Computed values

crystal & symmetry & system & measured & method & remark & result \\
\hline
TiSi & Fm-3m & - & - & r2SCAN & - & volume 16 Å³ per atom \\
ZrAgIn & P6$_{3}$/mmc, hexagonal & - & - & HSE12s & - & lowest optical phonon at the zone centre (negative if imaginary) 60.37 cm⁻¹ \\
VMnGa & I4mm, tetragonal & - & - & r2SCAN & - & volume 13 Å³ per atom \\
TaNbWMn & Imm2, orthorhombic & - & - & HSE06 & - & calculated band gap 0.0 eV \\
GaSnO$_{3}$ & P$\bar{3}$1m, trigonal & - & - & PBEsol & doubtful & lattice thermal conductivity along the c axis at 300 K 14.63 W/(m K) \\
SrIn$_{3}$ & R$\bar{3}$m, rhombohedral & - & - & r2SCAN & - & resistivity times mean free path, ρλ (in the basal plane) 22.24 10⁻¹⁶ Ω m²; resistivity times mean free path, ρλ (along c) 23.40 10⁻¹⁶ Ω m² \\
TiVW$_{2}$ & Cmmm, orthorhombic & - & - & MACE-MPA-0 (machine-learned potential) & - & shear modulus (Hill average) 67.24 GPa; Young's modulus (Hill average) 183.2 GPa; Poisson's ratio (Hill average) 0.362; longitudinal speed of sound in a polycrystal 4.989 km/s; transverse speed of sound in a polycrystal 2.317 km/s; elastic Debye temperature 311.9 K \\
Na5CuO4 & C2/m & - & - & PBEsol & - & shear modulus (Hill average) 21.83 GPa; Young's modulus (Hill average) 57.90 GPa; Poisson's ratio (Hill average) 0.326; longitudinal speed of sound in a polycrystal 5.388 km/s; transverse speed of sound in a polycrystal 2.735 km/s \\
CdZn$_{5}$SSe$_{5}$ & Cm, monoclinic & - & - & PBEsol & - & mean electron mass 0.10 electron masses \\
Mn & R$\bar{3}$m, rhombohedral & ε$_{biax}$ = -2% in the (0001) plane & unstrained Mn (P4132): band gap 0 eV (a metal, no gap) & PBEsol & - & calculated band gap 0.0 eV \\
β-TeO$_{3}$ & - & uniaxially strained by +3% along [0001] & unstrained TeO3 (VF3-type rhombohedral (phase I, beta-TeO3), R-3c): band gap 3.25 eV (powder) & HSE06 & - & calculated band gap 2.7 eV \\
Na$_{2}$CaGeCl$_{6}$ & R3, rhombohedral & ε$_{biax}$ = -1.5% in the (0001) plane & - & PBEsol & - & static permittivity 11 \\
Mg$_{3}$S$_{2}$Se & Cc, monoclinic & - & - & r2SCAN & - & energy of formation -1.6 eV per atom \\
SnNb$_{2}$O$_{6}$ & C2/c, monoclinic & uniaxially strained by -3.6% along [100] & unstrained SnNb2O6 (C2/c): optical gap 2.33 eV (roughly, with about 2.45 eV in most powders from a flux, at an unstated temperature, by diffuse reflectance) & r2SCAN & - & calculated band gap 1.9 eV \\
W$_{2}$Mo$_{2}$S$_{7}$Se & P3m1, trigonal & - & - & HSE06+D3(BJ) & - & bulk modulus 76 GPa \\
SrSb2SnO6 & R3 & +1.5% uniaxial strain along [0001] & - & PBEsol & - & volume 17 Å³ per atom \\